DFT results

When half-Heusler CuCdSb is calculated with PBEsol, the electronic DOS in a window of about ±0.2 eV centered on the Fermi energy is 0.310 states/eV per atom and the Fermi velocity averaged over the Fermi surface is 8.687 10⁵ m/s.
We ran PBE+SOC on nickel trialuminide (I4/mmm, no. 139) and found that its electronic DOS in a window of about ±0.2 eV centered on the Fermi energy is 0.500 states/eV per atom and its Fermi velocity averaged over the Fermi surface is 6.678 10⁵ m/s.
When a freestanding sheet of WSTe (biaxial in-plane strain ε = +1%) is calculated with r2SCAN (remark: doubtful), the valence band maximum below the vacuum level is 4.37 eV.
We ran r2SCAN on SbO2F (P4/mmm, no. 123) and found that its electronic DOS in a window of about ±0.2 eV centered on the Fermi energy is 0.094 states/eV per atom.
When CsTiBr3 (P63/mmc) is calculated with PBE, the electronic DOS in a window of about ±0.2 eV centered on the Fermi energy is 0.551 states/eV per atom, the spin polarization around the Fermi energy is 86.82 % and the largest local magnetic moment (spin contribution) is 0.890 μ_B.
When GaAlP2 (P3m1) is calculated with MACE-MPA-0 (machine-learned potential), the VRH shear modulus G is 43.67 GPa, the Young's modulus E in the Hill approximation is 112.3 GPa, the c11 is 147.2 GPa, the c12 is 64.49 GPa, the c13 is 44.57 GPa and the c33 is 186.1 GPa.
We ran PBE on zinc blende manganese mononitride (F-43m, no. 216) (+2% (110) biaxial strain) and found that its electronic DOS in a window of about ±0.2 eV centered on the Fermi energy is 0.645 states/eV per atom and its Fermi velocity averaged over the Fermi surface is 1.574 10⁵ m/s.
We ran PBEsol on Sc2CS (P3m1, no. 156) and found that its electron effective mass is 1.13 m₀.
When ScPd4AuZn2 (R-3m) is calculated with LDA, the electronic DOS in a window of about ±0.2 eV centered on the Fermi energy is 0.471 states/eV per atom.
We ran PBEsol on β-silicon nitride (at 7.5 GPa) and found that its volume is 10.2 A^3/atom. In the lab, Si3N4 (P63/m) at ambient pressure shows a volume of 10.39 Å³/atom (200 K, diffraction).
When AlBN2 (Cm, no. 8) is calculated with r²SCAN+rVV10, the calculated minimum direct band gap is 2.610 eV.
We ran PBE on Cr2AlNbSe6 (R3) and found that its electronic DOS in a window of about ±0.2 eV centered on the Fermi energy is 0.297 states/eV per atom, its spin polarization around the Fermi energy is -68.07 % and its largest local magnetic moment (spin contribution) is 2.724 μ_B.
We ran r2SCAN on SiGe5N8 (Cc, no. 9) (-0.8% (001) biaxial strain) and found that its calculated VBM–CBM gap is 3.46 eV.
When Al3Ga3As4Bi2 (Cm, no. 8) (with the lattice vectors of Al3Ga3As4Sb2) is calculated with PBE, the calculated VBM–CBM gap is 0.00 eV.
We ran HSE06 on MgBi2TiS6 (R3) and found that its calculated VBM–CBM gap is 1.55 eV.
We ran r2SCAN on TlAlPAs (P3m1) and found that its volume is 25.0 A^3/atom.
When GeC3Si6 (Cm, no. 8) is calculated with GFN1-xTB (tight binding), the volume is 15.4 A^3/atom.
When YTi4Cu3O12 (Im-3, no. 204) (under uniaxial strain of -0.8% in the [111] direction) is calculated with PBE, the electronic DOS in a window of about ±0.4 eV centered on the Fermi energy is 0.199 states/eV per atom, the largest local magnetic moment (spin contribution) is 0.425 μ_B, the energy relative to the unstrained structure is 0.540 meV per atom and the σ (uniaxial, tension positive) is -1.942 GPa.
When BaPbSn2O6 (Pmm2, no. 25) (+2% (100) biaxial strain) is calculated with PBE (remark: doubtful), the mh* (harmonic average over directions) is 1.443 m₀ and the energy relative to the unstrained structure is 7.997 meV per atom.
When a freestanding sheet of HfSSe is calculated with PBE, the valence band maximum below the vacuum level is 5.82 eV.
We ran LDA on InAuSb2 (R3m) (on the lattice of InGaSb2) and found that its electronic DOS in a window of about ±0.2 eV centered on the Fermi energy is 0.664 states/eV per atom and its Fermi velocity averaged over the Fermi surface is 5.701 10⁵ m/s.
We ran PET-OMat-S (machine-learned potential) on HgZnTe2 (R3m, no. 160) and found that its volume is 33.1 A^3/atom.
When In3Al2N4Sb (Cm, no. 8) is calculated with PET-OMAD-S (machine-learned potential) (remark: without LO-TO splitting), the top zone-centre optical mode is 673 cm^-1.
We ran PBE on WTiCN (R3m, no. 160) and found that its electronic DOS in a window of about ±0.2 eV centered on the Fermi energy is 0.335 states/eV per atom and its Fermi velocity averaged over the Fermi surface is 6.364 10⁵ m/s.